[GW (G₀W₀@PBE)] antifluorite Rb2S (space group Fm-3m): calculated smallest direct gap = 3.932 eV
[PBE+D3] Cu (space group Fm-3m), +3% uniaxial strain along [111]: density of states within about 0.2 eV of the Fermi level = 0.295 states/eV per atom, mean Fermi velocity = 11.03 10⁵ m/s, Drude plasma energy (mean over directions) = 9.068 eV, Drude plasma energy (in the basal plane) = 9.083 eV, Drude plasma energy (along c) = 9.038 eV, resistivity times mean free path, ρλ (mean over directions) = 6.630 10⁻¹⁶ Ω m²; vs lab value: unstrained Cu (Fm-3m): plasma energy 8.4 eV (300 K, infrared Drude fit), plasma energy 8.8 eV (Drude fit to optical data), plasma energy 8.88 eV (Drude fit to measured dielectric function)
[DFT-PBEsol] Au (space group Fm-3m), biaxially strained by +1% in the (001) plane: resistivity from phonons at 300 K (in the basal plane) = 2.415 μΩ cm, resistivity from phonons at 300 K (along c) = 2.379 μΩ cm, electron-phonon coupling constant λ = 0.165, electrons' mean free path at 300 K = 36.20 nm; vs lab value: unstrained Au (Fm-3m): resistivity 2.35 μΩ cm (DC), electron–phonon coupling constant 0.13 (femtosecond pump-probe reflectivity)
[DFT (LDA)] Hg3Sr2Ba (space group P-3m1): calculated band gap = 0.0 eV